Simulation summary

With r²SCAN, we obtain for Li4MnCo3O8 (P2/m) (remark: doubtful: the run may have ended in a false, metastable or unconverged electronic or spin state) a largest spin moment on one atom of 2.876 μB.

With LAK, we obtain for a two-dimensional (2D) nanosheet of HfS4Zr (biaxially strained in plane by +3%) an electron affinity of 5.01 eV.

Calculations on cubic Cl3CsTl (Fm-3m, No. 225) with SevenNet-l3i5 (machine-learned potential) yield a formation energy of -1.37 eV/atom.

With rSCAN, we obtain for trigonal kalsilite (AlKO4Si) a formation energy of -3.08 eV/atom. In the lab, AlKO4Si (kaliophilite) shows a formation enthalpy of -2124.7 kJ/mol (298.15 K).

Calculations on WTiC (R3m) with DFT-LDA yield a density of states within about 0.2 eV of the Fermi level of 0.715 states/eV per atom and a mean Fermi velocity of 2.622 10⁵ m/s.

Calculations on HfO7Sr3Ti (I4mm, No. 107) ((001) in-plane biaxial strain of +2.4%) with r²SCAN yield a computed band gap of 2.17 eV.

Calculations on Al3As2Sb (I-4m2) (-1.5% uniaxial strain along [001]) with MACE-MPA-0 (machine-learned potential) yield a volume of 25.2 Å³/atom.

Calculations on BiPd (Cmc21) with PET-MAD-S 1.6 (machine-learned potential) yield a volume of 21.5 Å³/atom. In experiments on it, the volume is 20.90 Å³/atom (diffraction).

Calculations on CGeSnTi (R3m, No. 160) with rVV10 yield a density of states within about 0.2 eV of the Fermi level of 0.654 states/eV per atom and a mean Fermi velocity of 4.381 10⁵ m/s.

With GGA-PBE, we obtain for B2NP (P3m1, No. 156) (remark: doubtful: the gap is so narrow that the bands may be inverted) a hole mass (harmonic mean over directions) of 0.318 m_e.

With r²SCAN, we obtain for La2LuAlO6 (C2/m) (-1.6% uniaxial strain along [001]) a mean electron effective mass of 0.99 m_e.

With PET-OMat-S (machine-learned potential), we obtain for Al5Ni2 (R-3m, No. 166) a volume of 14.2 Å³/atom.

With r²SCAN+rVV10, we obtain for Mo6W (Fmmm, No. 69) a density of states within about 0.2 eV of the Fermi level of 0.519 states/eV per atom.

With GGA-PBEsol, we obtain for Ta2W2Mo3 (C2/m) (-1.6% biaxial strain in the (001) plane) a volume of 15.8 Å³/atom.

Calculations on AlInPSb (R3m, No. 160) ((0001) in-plane biaxial strain of +2.4%) with PET-OMat-S (machine-learned potential) yield a volume of 28.9 Å³/atom.

Calculations on BaCClNS (P2_1/m, No. 11) with SevenNet-l3i5 (machine-learned potential) yield a formation energy of -1.17 eV/atom.

Calculations on zinc blende BP ((110) in-plane biaxial strain of -2.4%) with PBE0 yield a computed smallest direct gap of 4.736 eV. Measurements on BP (F-43m) find a smallest direct gap of 4.25 eV (film, photo- and electroreflectance).

With PET-OMat-S (machine-learned potential), we obtain for HfZrO4 (I41/a) (+1% biaxial strain in the (001) plane) an energy relative to the unstrained cell of 3.865 meV/atom and a mean in-plane stress, positive in tension of 5.348 GPa.

Calculations on GeO8Pb2Si (Pm, No. 6) with SevenNet-l3i5+D3(BJ) (machine-learned potential) yield a lowest optical phonon at the zone centre (negative if imaginary) of 77.29 cm⁻¹.

With GGA-PBEsol, we obtain for HfO8Ti2W (Pmm2, No. 25) a volume of 17.3 Å³/atom.

Calculations on Co3Li3O8Ru (R-3m, No. 166) with PBE+U yield a net magnetic moment of 0.13 μB/atom.

Calculations on CGeSiSn (P3m1, No. 156) with GGA-PBEsol yield a volume of 18.3 Å³/atom.

With PBE+D3(BJ), we obtain for MoS2Se2W (P3m1, No. 156) ((0001) in-plane biaxial strain of -1%) a lattice constant a of 3.179 Å, a lattice constant c of 12.44 Å, a density of 7.657 g/cm³, a mean distance to the nearest neighbour of 2.441 Å, a shortest distance from S to its first shell of neighbours of 2.396 Å and a longest distance from S to its first shell of neighbours of 2.405 Å.

With GGA-PBE, we obtain for N6Ta5W (Cm, No. 8) a computed band gap of 0.00 eV.